Computed values

tetragonal metallic lead in I4/mmm, tetragonal by PET-MAD-S 1.6 (machine-learned potential) → mean atomic volume 31.3 Å^3/atom; vs experiment: Pb (Fm-3m): volume 30.32 Å³/atom (diffraction)